Calculated properties

Task: estimate the GGA-PBEsol result for Na3H2F [Immm] (at 1.5 GPa).
Answer: volume 13 Å³/atom

Task: estimate the rev-vdW-DF2 result for monoclinic Mn1 S6 V2 [C2/m].
Answer: N(E) within ~0.2 eV of EF 0.411 states/eV per atom, spin polarisation of the electronic states near the Fermi level -36.06 % and largest local spin magnetic moment μ_spin 1.716 μB

Q: What does HSE give for tetragonal Ag1 Cu1 Ti4 Zr6 [I4/mmm]?
A: The formation enthalpy is 0.0 eV atom⁻¹.

Task: estimate the r2SCAN+D3(BJ) result for monoclinic O4 Sr1 [P2/m] (remark: without LO-TO splitting).
Answer: highest phonon wavenumber at q = 0 (without LO–TO splitting) 1407 cm^-1

Task: estimate the GGA-PBEsol result for cubic Ge4 Pd1 Pt3 Zr4 [P-43m].
Answer: second-order elastic constant C44 77.72 GPa, Voigt-Reuss-Hill Poisson ratio ν_VRH 0.320, polycrystalline longitudinal sound velocity 4.953 km/s, shear sound speed (polycrystalline) 2.550 km/s and θD from elastic constants 317.8 K

Task: estimate the r²SCAN result for monoclinic Si1 Y5 [C2/m].
Answer: N(E) within ~0.2 eV of EF 1.349 states/eV per atom

Task: estimate the r2SCAN-L result for rhombohedral In3 Pb1 Sb3 Sn2 [R3].
Answer: volume 30 Å³/atom

Q: What does r²SCAN give for rhombohedral Hg2 S5 Se1 Zn4 [R3m] (biaxial ε∥ = +1%, (0001) plane)?
A: The calculated Eg^dir is 0.958 eV.

Task: estimate the PET-OMAD-S (machine-learned potential) result for cubic Ca1 Cd2 La1 [Fm-3m].
Answer: polycrystalline longitudinal sound velocity 3.338 km/s, shear sound speed (polycrystalline) 1.748 km/s and θD from elastic constants 191.2 K

Q: What does MACE-MPA-0 (machine-learned potential) give for rhombohedral Ag1 La1 Zn2 [R3m]?
A: The shear modulus (VRH average) is 20.76 GPa, the VRH Young's modulus is 55.68 GPa, the second-order elastic constant C11 is 92.20 GPa, the second-order elastic constant C12 is 38.16 GPa, the second-order elastic constant C13 is 49.46 GPa and the second-order elastic constant C33 is 68.90 GPa.

Q: What does GGA-PBEsol give for rhombohedral H6 In1 Y1 [R-3m]?
A: The N(E) within ~0.2 eV of EF is 0.198 states/eV per atom.

Q: What does DFT-LDA give for trigonal Ba2 Br1 H3 [P-3m1]?
A: The volume is 20 Å³/atom.
Measurements on it find a volume of 21.56 Å³/atom (diffraction).

Q: What does r²SCAN give for MnCo2CuN [P4/mmm]?
A: The N(E) within ~0.2 eV of EF is 0.566 states/eV per atom, the spin polarisation of the electronic states near the Fermi level is -56.16 % and the largest local spin magnetic moment μ_spin is 3.244 μB.

Q: What does GGA-PBEsol give for CdSn2As2 [R-3m]?
A: The calculated bandgap energy is 0.0 eV.

Task: estimate the PBEsol+DMFT result for tetragonal Fe1 Ge2 Ir1 Sr1 [I-4m2].
Answer: largest persistent d-electron local moment in the paramagnet 1.208 μB, highest instantaneous on-site magnetic moment of the d electrons 2.064 μB and quasiparticle mass enhancement 2.174

Task: estimate the r2SCAN+SOC result for TiVW2N2 [Imm2].
Answer: volume 11 Å³/atom

Q: What does GGA-PBEsol give for cubic Al1 Li1 Pd1 Zr1 [F-43m] (remark: without LO-TO splitting)?
A: The highest phonon wavenumber at q = 0 (without LO–TO splitting) is 411 cm^-1.

Q: What does GGA-PBEsol give for KNaZnS2 [C2/c]?
A: The calculated bandgap energy is 2.3 eV.

Task: estimate the HSE06+D3(BJ) result for Ta3NbC2Se4 [Cm].
Answer: volume 16 Å³/atom

Q: What does HSE give for rhombohedral S2 Sc1 Zn1 [R-3m] (remark: without LO-TO splitting)?
A: The highest phonon wavenumber at q = 0 (without LO–TO splitting) is 318 cm^-1.

Task: estimate the WC result for tetragonal Al3 Zn1 [I4/mmm].
Answer: N(E) within ~0.2 eV of EF 0.370 states/eV per atom and mean carrier speed at the Fermi energy 14.36 10⁵ m/s

Q: What does DD-PBE0 give for Ag3PO4 [P-3m1]?
A: The calculated Eg^dir is 3.134 eV.

Task: estimate the HSEsol result for tetragonal Be1 Cl4 Li2 [I-42m].
Answer: calculated Eg^dir 7.612 eV, shear modulus (VRH average) 7.49 GPa, VRH Young's modulus 19.80 GPa, second-order elastic constant C11 24.36 GPa, second-order elastic constant C12 11.65 GPa and second-order elastic constant C13 17.66 GPa

Task: estimate the GGA-PBEsol result for RbK2LaBr6 [R3] (+1% biaxial strain in the (0001) plane, other dimensions held) (remark: without LO-TO splitting).
Answer: highest phonon wavenumber at q = 0 (without LO–TO splitting) 159 cm^-1

Q: What does r²SCAN give for trigonal Mg2 O4 Si1 [P-3m1] (biaxial ε∥ = +2%, (0001) plane)?
A: The total (electronic + ionic) dielectric constant is 9.
When unstrained Mg2 O4 Si1 (olivine, Pnma) is measured, the static permittivity is 6.

Q: What does r2SCAN+rVV10 give for CoAl2 [P-62m]?
A: The formation enthalpy is -0.3 eV atom⁻¹.

Task: estimate the r²SCAN result for rhombohedral O6 Sc1 Y3 [R-3] (-1% uniaxial strain parallel to [11-20]).
Answer: volume 14 Å³/atom

Task: estimate the optB88-vdW result for hexagonal Al1 Si1 Ti1 [P-62m].
Answer: N(E) within ~0.2 eV of EF 0.834 states/eV per atom

Task: estimate the GGA-PBEsol result for orthorhombic C1 Si2 Sn1 [Fmm2] (remark: without LO-TO splitting).
Answer: highest phonon wavenumber at q = 0 (without LO–TO splitting) 688 cm^-1

Q: What does SevenNet-0 (machine-learned potential) give for rhombohedral B2 Ge1 O6 Zn1 [R-3]?
A: The volume is 9 Å³/atom.

Task: estimate the HSE result for tetragonal As1 Ba1 Ca2 P1 [P4mm].
Answer: formation enthalpy -1.1 eV atom⁻¹

Q: What does BEEF-vdW give for triclinic Ga4 S3 Se2 Te1 [P1]?
A: The electron effective mass m* is 0.20 mₑ.